Calculated properties

Co2ZrSi2 (I4/mmm, tetragonal)
functional: DFT-PBEsol
formation energy from the elements: -0.9 eV/atom

YSc2In3N6 (C2/m, monoclinic)
functional: DFT-r2SCAN
formation energy from the elements: -1.0 eV/atom

Ga3Al3P4Sb2 (Pmm2, orthorhombic)
functional: PET-MAD-S 1.6 (machine-learned potential)
formation energy from the elements: -0.5 eV/atom

PbAl2SnO6 (R3, rhombohedral)
functional: SevenNet-0 (machine-learned potential)
formation energy from the elements: -2.1 eV/atom

Co3V2Si4 (P-3m1)
functional: DFT-PBE
remark: doubtful: it includes the strain energy of another functional's geometry
formation energy from the elements: -0.3 eV/atom

InTaO4 (Cmcm)
functional: DFT-r2SCAN
remark: doubtful: it includes the strain energy of another functional's geometry
formation energy from the elements: -2.5 eV/atom

hexagonal Pd2Ge
functional: DFT-PBE
remark: doubtful: it includes the strain energy of another functional's geometry
formation energy from the elements: -0.5 eV/atom

Lu2Si4TaNbO16 (P-4m2)
functional: PW91
remark: doubtful: it includes the strain energy of another functional's geometry
formation energy from the elements: -2.9 eV/atom

InGaSSe (Cm)
functional: PET-OMAD-S+D3(BJ) (machine-learned potential)
formation energy from the elements: -0.5 eV/atom

Al5InPAs5 (Pm, monoclinic)
functional: PET-MAD-S 1.6 (machine-learned potential)
formation energy from the elements: -0.6 eV/atom

akimotoite (magnesium metasilicate) (R-3, rhombohedral)
functional: DFT-PBE
formation energy from the elements: -2.7 eV/atom
expt.: formation enthalpy = -1490 kJ/mol (ilmenite, 298 K)

GaAlAsSb (R3m, rhombohedral)
functional: PET-OMat-S (machine-learned potential)
formation energy from the elements: -0.3 eV/atom

alpha-cristobalite silica (P43212, tetragonal)
functional: MACE-MPA-0+D3(BJ) (machine-learned potential)
formation energy from the elements: -3.0 eV/atom
expt.: formation enthalpy = -908.3 kJ/mol, or -3.138 eV/atom (298 K)

Tl2Ga2STe3 (Cmcm)
functional: DFT-PBE
formation energy from the elements: -0.4 eV/atom

InGa3Al2As5N (Cm, monoclinic)
functional: SevenNet-0 (machine-learned potential)
formation energy from the elements: -0.3 eV/atom

CdHgTe2 (Cm, monoclinic)
functional: vdW-DF-C09
formation energy from the elements: -0.2 eV/atom

AgPt3Au2 (C2)
functional: PET-OMat-S (machine-learned potential)
formation energy from the elements: 0.0 eV/atom

Zr2MoWO10 (Cm, monoclinic)
functional: DFT-PBEsol
formation energy from the elements: -2.6 eV/atom

ZrTiSi2 (Pmn21, orthorhombic)
functional: DFT-PBEsol
remark: doubtful: it includes the strain energy of another functional's geometry
formation energy from the elements: -0.9 eV/atom

CdHgS2 (P3m1, trigonal)
functional: DFT-PBE
remark: doubtful
formation energy from the elements: -0.4 eV/atom

Bi4Sb2Se3Te6 (Cm, monoclinic), two-dimensional structure, 1-layer-thick film
functional: PBE+D3(BJ)
formation energy from the elements: -0.2 eV/atom

GeBi2Te4 (R3m)
functional: DFT (LDA)
formation energy from the elements: -0.1 eV/atom
expt.: GeBi2Te4 (R-3m): formation enthalpy = -149.8 kJ/mol, or -0.2218 eV/atom (powder, 298 K, EMF of concentration cells)

Ga3AlP4 (Amm2, orthorhombic)
functional: PW91
remark: doubtful: it includes the strain energy of another functional's geometry
formation energy from the elements: -0.5 eV/atom

Ga2TeSe (R3m, rhombohedral), two-dimensional structure, 1-layer-thick film
functional: r2SCAN+D3(BJ)
remark: doubtful: it includes the strain energy of another functional's geometry
formation energy from the elements: -0.5 eV/atom